Computed values

trigonal Mg2ZnO3 (#164), -0.5% [0001] uniaxial strain / PET-OMat-S (machine-learned potential) / E_strain 0.226 meV/atom / uniaxial normal stress (compression negative) -1.438 GPa
GaN / GFN1-xTB (tight binding) (remark: without LO-TO splitting) / highest optical phonon frequency at Γ 461 cm⁻¹; vs expt.: highest zone-centre phonon 692 cm⁻¹ (300 K, inelastic x-ray scattering)
argutite (GeO2), applied [100]–[001] shear of +4.5% / PET-OMat-S+D3(BJ) (machine-learned potential) / E_strain 8.412 meV/atom / shear component of the stress tensor 6.152 GPa
orthorhombic NaGe2N3 (#36), -0.75% [010] uniaxial strain / GGA-PBE (remark: without LO-TO splitting) / highest optical phonon frequency at Γ 867 cm⁻¹
trigonal SrCu2As2 (#164), +1.2% biaxial strain parallel to (0001) / r²SCAN / ε⊥ (normal to the (0001) plane) -1.306 %
rhombohedral Na2V3SeO8 (#166) / PBE+U / magnetic moment 0.36 μ_B/atom
rhombohedral LiBiSe3 (#167) / HSE06+D3(BJ)-ATM / calculated VBM–CBM gap 0.00 eV
Sn2Si4C5Ge (Cm), +2.25% shear strain between [010] and [100] / PET-OMAD-S (machine-learned potential) / E_strain 1.842 meV/atom / shear component of the stress tensor 1.920 GPa
tetragonal CdSnSSe (#123), at p = 2 GPa / GGA-PBE / cell volume per atom 23.4 Å^3/atom
trigonal GaIn2AsSb2 (#156) / LDA / enthalpy of formation -0.13 eV per atom
rhombohedral ordered PbS0.75Se0.125Te0.125 (#166), -1.5% [0001] uniaxial strain / WC / calculated minimum direct band gap 0.350 eV
calcite-type FeBO3, -0.8% [0001] uniaxial strain / GGA-PBEsol (remark: not the ground state) / cell volume per atom 8.9 Å^3/atom; vs expt.: unstrained FeBO3 (R-3c): volume 8.95 Å³/atom (diffraction)
rhombohedral Hg7S4Se3 (#160) / GGA-PBEsol / density ρ 7.774 g cm⁻³ / avg. NN distance rNN 2.580 Å / unit-cell parameter a 4.239 Å / c-axis length 72.86 Å / average Hg-site bond length (4 nearest neighbors) 2.599 Å
orthorhombic CoPdSbAs (#25), -2.4% biaxial strain parallel to (001) / LAK / average DOS within approximately ±0.2 eV of the Fermi level 0.502 states/eV per atom
monoclinic NbO2 (#12), +1.2% biaxial strain parallel to (100) / WC / average DOS within approximately ±0.4 eV of the Fermi level 0.339 states/eV per atom
tetragonal Pd2Si (#139) / GGA-PBE / enthalpy of formation -0.62 eV per atom; vs expt.: Pd2Si (P-62m): formation enthalpy -240 kJ/mol (298 K)